Task: estimate the DFT (PBE) result for L10 FeNi (space group P4/mmm) (+1.6% [001] uniaxial strain, lateral dimensions fixed).
Answer: computed band gap 0.00 eV

Q: What does SCAN give for 3C-CSi ((001) plane strained biaxially by -0.5%)?
A: The computed band gap is 1.66 eV.
In the lab, unstrained CSi (3C, F-43m) shows a band gap of 2.36 eV (300 K).

Task: estimate the DFT (PBEsol) result for Mg3O5Zn2 (space group C2/m).
Answer: computed band gap 2.49 eV

Task: estimate the DFT (PBE) result for As2FeLiO7 (space group C2) (with the lattice vectors of LiAlAs2O7).
Answer: computed band gap 0.40 eV

Task: estimate the GW (G₀W₀@PBE) result for AlO4Ta (space group P-4m2).
Answer: computed band gap 4.72 eV

Q: What does DFT (PBEsol) give for Na6O8SiW (space group P2) ((100) plane strained biaxially by +1%)?
A: The computed band gap is 3.06 eV.

Q: What does GW (G₀W₀@PBE) give for GeMgN2 (space group P3m1)?
A: The computed band gap is 1.18 eV.
Experimentally, GeMgN2 (Pna21) has a band gap of 4.28 eV (film, optical transmittance).

Task: estimate the GW (G₀W₀@PBE) result for O4SiSn (space group Cmmm).
Answer: computed band gap 4.14 eV

Task: estimate the DFT-LDA result for O4SiTi (space group P-6m2) (+1% [11-20] uniaxial strain, lateral dimensions fixed).
Answer: computed band gap 3.91 eV

Task: estimate the LAK result for CrN (space group I4/mmm).
Answer: computed band gap 0.18 eV

Q: What does GW (G₀W₀@PBE) give for MoS4W (space group P-6m2) (strained +1.8% in shear between [1-100] and [0001])?
A: The computed band gap is 1.27 eV.
When unstrained MoS4W (alloy, P63/mmc) is measured, the band gap is 1.4 eV (photoluminescence at ambient conditions).

Q: What does rSCAN give for BrPSc2 (space group P4/mmm) (under 12 GPa)?
A: The computed band gap is 0.00 eV.